Calculated properties

compound, space group, measured, functional, volume [Å³ per atom]
HfSn3S8, I-42m, -, DFT (PBEsol), 21.1
breithauptite (NiSb), P63/mmc, volume = 17.28 Å³/atom (diffraction), r2SCAN meta-GGA, 17.1
InAlP2, Pmn21, -, DFT (PBE), 23.5
CsAlSTe, Pmm2, -, DFT (PBE), 36.5